CdIn2GeN4 in Pmn21
functional: HSE
volume: 14.2 Å³/atom

Ga2AlSe3 in P-3c1
functional: r²SCAN
volume: 25.9 Å³/atom

orthorhombic perovskite PrGaO3
functional: r²SCAN
volume: 11.7 Å³/atom

GeWO4 in Pnna
functional: r²SCAN
volume: 13.1 Å³/atom

NaCdInI4 in Pnma
functional: r²SCAN
volume: 37.3 Å³/atom

La3CuS5 in Pnma
functional: r²SCAN
volume: 23.1 Å³/atom

Mg2Cu3Si in P4_132
functional: r²SCAN
volume: 14.0 Å³/atom

Ca4Pb4FeAl3V4O24 in P-43m
functional: HSE
volume: 10.9 Å³/atom

Cr3Ir2Au2 in I4/mmm
functional: GGA-PBEsol
volume: 14.1 Å³/atom

LaSiO3F in P-62c
functional: r²SCAN
volume: 13.2 Å³/atom
experiment: volume 13.15 Å³/atom (diffraction)

(As2H4)(H2S)6(As4S4)4 in P1
functional: r²SCAN+rVV10
volume: 20.9 Å³/atom

TcB3O8 in Pna2_1
functional: r²SCAN+rVV10
volume: 13.9 Å³/atom

FeAsO4 in P3_121
functional: r²SCAN+rVV10
volume: 14.1 Å³/atom
experiment: FeAsO4 (P21/c): volume 12.36 Å³/atom (diffraction)

In19Se18 in P-3m1
functional: r²SCAN+rVV10
volume: 31.6 Å³/atom

delafossite CuCrO2
functional: r²SCAN+U
volume: 10.9 Å³/atom
experiment: volume 10.91 Å³/atom (diffraction)

GeAs2Se4 in R-3m
functional: HSE06+D3
volume: 21.6 Å³/atom